DFT (r2SCAN) gives hessite (silver telluride) ((001) plane strained biaxially by -1.5%) an a-axis length of 7.882 angstrom, a b-axis length of 4.430 angstrom, a cell parameter along the c axis of 9.141 angstrom, a mass density of 8.361 g/cm^3, a ⟨dNN⟩ of 2.861 angstrom and a minimum first-shell coordination distance d_min of Te of 2.860 angstrom. In experiments on Ag2Te (monoclinic beta phase, P21/c), a = 8.162, b = 4.467, c = 8.973 Å (P21/c setting, on the paper's own axes). In experiments on unstrained Ag2Te (hessite, P21/c), the density is 8.5 g/cm³.

DFT (PBEsol) gives 8H-silicon carbide ((0001) plane strained biaxially by -1%) an a-axis length of 3.050 angstrom, a cell parameter along the c axis of 20.19 angstrom, a mass density of 3.274 g/cm^3, a ⟨dNN⟩ of 1.872 angstrom, a minimum first-shell coordination distance d_min of Si of 1.872 angstrom and a longest Si–X distance (X = first-shell neighbor) of 1.891 angstrom. Experiment gives unstrained SiC (8H, P63mc) a = 3.079, c = 20.147 Å (300 K). Experiment gives unstrained SiC (phase not stated) a density of 3200 kg/m³ (filament).

DFT (PBEsol) predicts that trigonal ordered Ga0.5Al0.5N in P3m1, no. 156 ((0001) plane strained biaxially by +0.5%) has an a-axis length of 3.163 angstrom, a cell parameter along the c axis of 10.16 angstrom, a mass density of 4.704 g/cm^3, a ⟨dNN⟩ of 1.915 angstrom, a minimum first-shell coordination distance d_min of Ga of 1.936 angstrom and a longest Ga–X distance (X = first-shell neighbor) of 1.966 angstrom.

DFT (PBEsol) predicts that orthorhombic TiMoSi4 in F222, no. 22 has an a-axis length of 4.653 angstrom, a b-axis length of 8.183 angstrom, a cell parameter along the c axis of 8.518 angstrom, a mass density of 5.246 g/cm^3, a ⟨dNN⟩ of 2.503 angstrom and a minimum first-shell coordination distance d_min of Ti of 2.534 angstrom.

DFT (PBE) predicts that monoclinic ordered W0.25Mo0.75N in P2/m, no. 10 (uniaxially strained by +2% along [010]) has an a-axis length of 4.921 angstrom, a b-axis length of 2.915 angstrom, a cell parameter along the c axis of 5.689 angstrom, a mass density of 10.74 g/cm^3, a ⟨dNN⟩ of 2.179 angstrom and a minimum first-shell coordination distance d_min of W of 2.172 angstrom.

DFT (PBEsol) predicts that anti-Ruddlesden-Popper Ca4Sb2O in I4/mmm (+1.6% biaxial strain in the (001) plane) has an a-axis length of 4.723 angstrom, a cell parameter along the c axis of 15.99 angstrom, a mass density of 3.909 g/cm^3, a ⟨dNN⟩ of 2.660 angstrom, a minimum first-shell coordination distance d_min of Sb of 3.151 angstrom and a longest Sb–X distance (X = first-shell neighbor) of 3.363 angstrom. Experiment gives unstrained Ca4Sb2O (I4/mmm) a = 4.677, c = 16.342 Å (diffraction).

DFT (PBE) predicts that orthorhombic Si5C3Ge2 in Imm2, no. 44 (uniaxially strained by +2% along [001]) has an a-axis length of 3.165 angstrom, a b-axis length of 18.19 angstrom, a cell parameter along the c axis of 4.790 angstrom, a mass density of 3.875 g/cm^3, a ⟨dNN⟩ of 2.018 angstrom and a minimum first-shell coordination distance d_min of C of 1.918 angstrom.

DFT (PBE) predicts that TiVO4 in P21/c (-0.8% uniaxial strain along [100]) has an a-axis length of 5.413 angstrom, a b-axis length of 4.637 angstrom, a cell parameter along the c axis of 5.441 angstrom, a mass density of 4.370 g/cm^3, a ⟨dNN⟩ of 1.924 angstrom and a minimum first-shell coordination distance d_min of O of 1.912 angstrom.

DFT (PBEsol) gives LuAuSn in P63mc (at 3 GPa) an a-axis length of 4.564 angstrom, a cell parameter along the c axis of 7.113 angstrom, a mass density of 12.70 g/cm^3, a ⟨dNN⟩ of 2.790 angstrom, a minimum first-shell coordination distance d_min of Sn of 2.732 angstrom and a longest Sn–X distance (X = first-shell neighbor) of 3.277 angstrom.

DFT (PBE) gives tetragonal Sc10CrBi5 in I422, no. 97 an a-axis length of 11.43 angstrom and a cell parameter along the c axis of 5.895 angstrom.

DFT (PBE) gives orthorhombic Lu3Co2Si3 in Cmcm, no. 63 an a-axis length of 4.051 angstrom, a b-axis length of 10.14 angstrom and a cell parameter along the c axis of 13.32 angstrom.

PBE+U predicts that tetragonal Eu2NiGa10 in I4/mmm, no. 139 has an a-axis length of 4.356 angstrom and a cell parameter along the c axis of 27.00 angstrom.

DFT (r2SCAN) gives cubic Ca3Ga in Fm-3m, no. 225 an a-axis length of 7.856 angstrom, a mass density of 2.602 g/cm^3 and a ⟨dNN⟩ of 3.402 angstrom.

rev-vdW-DF2 gives Sn2Si4C5Ge in P3m1 (-1% biaxial strain in the (0001) plane) an a-axis length of 3.136 angstrom, a cell parameter along the c axis of 19.35 angstrom, a mass density of 4.862 g/cm^3, a ⟨dNN⟩ of 1.993 angstrom, a minimum first-shell coordination distance d_min of Si of 1.881 angstrom and a longest Si–X distance (X = first-shell neighbor) of 1.920 angstrom.

DFT (PBEsol) gives Sn2CSi5 in Cmm2 an a-axis length of 7.545 angstrom, a b-axis length of 7.758 angstrom, a cell parameter along the c axis of 5.526 angstrom, a mass density of 4.003 g/cm^3, a ⟨dNN⟩ of 2.199 angstrom and a minimum first-shell coordination distance d_min of C of 1.981 angstrom.

PBE+U gives Sr3AuVO6 in R-3c an a-axis length of 9.584 angstrom and a cell parameter along the c axis of 12.02 angstrom.

DFT (r2SCAN) predicts that trigonal TaSi3C4 in P3m1, no. 156 (uniaxially strained by +3% along [11-20]) has an a-axis length of 3.148 angstrom, a cell parameter along the c axis of 21.05 angstrom, a mass density of 5.661 g/cm^3, a ⟨dNN⟩ of 1.928 angstrom, a minimum first-shell coordination distance d_min of Si of 1.890 angstrom and a longest Si–X distance (X = first-shell neighbor) of 1.941 angstrom.

DFT (PBEsol) predicts that anti-CdCl2-type cesium oxide ((0001) plane strained biaxially by -0.75%) has an a-axis length of 4.094 angstrom, a cell parameter along the c axis of 20.76 angstrom, a mass density of 4.658 g/cm^3, a ⟨dNN⟩ of 2.813 angstrom, a minimum first-shell coordination distance d_min of Cs of 2.813 angstrom and a longest Cs–X distance (X = first-shell neighbor) of 2.813 angstrom. As measured, unstrained Cs2O (R-3m) has a density of 4.65 g/cm³. As measured, unstrained Cs2O (anti-CdCl2 type, R-3m) has a = 4.256, c = 18.99 Å (single crystal, single-crystal X-ray diffraction).

PBE+U predicts that monoclinic Cs2Sb2Co2O7 in C2/m, no. 12 has an a-axis length of 10.19 angstrom, a b-axis length of 6.007 angstrom, a cell parameter along the c axis of 9.138 angstrom and a conventional unit cell angle β of 93.30 deg.

DFT (r2SCAN) gives Rh2P in Fm-3m an a-axis length of 5.509 angstrom, a mass density of 9.408 g/cm^3 and a ⟨dNN⟩ of 2.385 angstrom. Measurements on it find a = 5.516 Å and a density of 9.367 g/cm³ (x-ray).

DFT (PBE) gives tetragonal TaSbO5 in I4mm, no. 107 (at 3 GPa) an a-axis length of 5.306 angstrom, a cell parameter along the c axis of 9.124 angstrom, a mass density of 4.949 g/cm^3, a ⟨dNN⟩ of 1.894 angstrom, a minimum first-shell coordination distance d_min of Ta of 1.852 angstrom and a longest Ta–X distance (X = first-shell neighbor) of 1.926 angstrom.

DFT (PBE) predicts that CaBe2Ge2-type SrPt2As2 has an a-axis length of 4.544 angstrom, a cell parameter along the c axis of 9.948 angstrom, a mass density of 10.15 g/cm^3, a ⟨dNN⟩ of 2.715 angstrom, a minimum first-shell coordination distance d_min of As of 2.521 angstrom and a longest As–X distance (X = first-shell neighbor) of 2.603 angstrom.

DFT (PBEsol) predicts that tetragonal BiVO4 (bismuth vanadate) in P4/nbm, no. 125 has an a-axis length of 5.586 angstrom, a cell parameter along the c axis of 4.796 angstrom, a mass density of 7.189 g/cm^3, a ⟨dNN⟩ of 1.851 angstrom, a minimum first-shell coordination distance d_min of Bi of 2.444 angstrom and a longest Bi–X distance (X = first-shell neighbor) of 2.444 angstrom. Measurements on BiVO4 (pucherite, Pbcn) find a density of 6.57 g/cm³.

DFT (PBEsol) gives orthorhombic GdCoNi4 in Cmmm, no. 65 (uniaxially strained by +1.5% along [100]) an a-axis length of 4.956 angstrom, a b-axis length of 8.228 angstrom, a cell parameter along the c axis of 3.896 angstrom, a mass density of 9.427 g/cm^3, a ⟨dNN⟩ of 2.444 angstrom and a minimum first-shell coordination distance d_min of Gd of 2.783 angstrom.

DFT (PBEsol) predicts that corundum-type indium oxide (uniaxially strained by +3% along [0001]) has an a-axis length of 5.464 angstrom, a cell parameter along the c axis of 14.95 angstrom, a mass density of 7.154 g/cm^3, a ⟨dNN⟩ of 2.135 angstrom, a minimum first-shell coordination distance d_min of In of 2.135 angstrom and a longest In–X distance (X = first-shell neighbor) of 2.262 angstrom. As measured, unstrained In2O3 (hexagonal, R-3c) has a density of 7.311 g/cm³. As measured, unstrained In2O3 (α, corundum, R-3c) has a = 5.487, c = 14.51 Å.

DFT (PBE) predicts that trigonal CoZr3Ni2Si3 in P3m1, no. 156 ((0001) plane strained biaxially by -3%) has an a-axis length of 3.845 angstrom, a cell parameter along the c axis of 11.57 angstrom, a mass density of 5.991 g/cm^3, a ⟨dNN⟩ of 2.434 angstrom, a minimum first-shell coordination distance d_min of Si of 2.349 angstrom and an εzz (z normal to the (0001) plane) of 4.191 %.

DFT (r2SCAN) predicts that NbAg in P4/nmm (+1% biaxial strain in the (001) plane) has an a-axis length of 3.456 angstrom, a cell parameter along the c axis of 6.057 angstrom, a mass density of 9.216 g/cm^3, a ⟨dNN⟩ of 2.802 angstrom, a minimum first-shell coordination distance d_min of Ag of 2.819 angstrom and a longest Ag–X distance (X = first-shell neighbor) of 3.456 angstrom.

DFT (PBEsol) predicts that Ni2AuAlSb2 in R3m has an a-axis length of 4.161 angstrom, a cell parameter along the c axis of 21.04 angstrom, a mass density of 9.238 g/cm^3, a ⟨dNN⟩ of 2.535 angstrom, a minimum first-shell coordination distance d_min of Sb of 2.504 angstrom and a longest Sb–X distance (X = first-shell neighbor) of 2.998 angstrom.

PBE+U gives Ba2VOF6 in Cc an a-axis length of 11.57 angstrom, a b-axis length of 9.391 angstrom, a cell parameter along the c axis of 7.202 angstrom and a conventional unit cell angle β of 125.9 deg.

PBE+D3(BJ) predicts that 1T-hafnium disulfide in P-3m1, no. 164 ((0001) plane strained biaxially by -3.6%) has an a-axis length of 3.469 angstrom, a cell parameter along the c axis of 5.824 angstrom, a mass density of 6.639 g/cm^3, a ⟨dNN⟩ of 2.509 angstrom, a minimum first-shell coordination distance d_min of Hf of 2.509 angstrom and a longest Hf–X distance (X = first-shell neighbor) of 2.509 angstrom. As measured, unstrained HfS2 (hexagonal, P-3m1) has a = 3.64, c = 5.84 Å and a density of 6 g/cm³.

DFT (PBEsol) gives TiTaRu2 in P4/mmm (at 8 GPa) an a-axis length of 3.042 angstrom, a cell parameter along the c axis of 6.192 angstrom, a mass density of 12.49 g/cm^3, a ⟨dNN⟩ of 2.632 angstrom, a minimum first-shell coordination distance d_min of Ru of 2.613 angstrom and a longest Ru–X distance (X = first-shell neighbor) of 3.225 angstrom.

DFT (PBE) predicts that monoclinic MgZn3S3Se in Pm, no. 6 has an a-axis length of 6.425 angstrom, a b-axis length of 3.946 angstrom, a cell parameter along the c axis of 6.866 angstrom, a mass density of 3.773 g/cm^3, a ⟨dNN⟩ of 2.383 angstrom and a conventional unit cell angle β of 90.02 deg.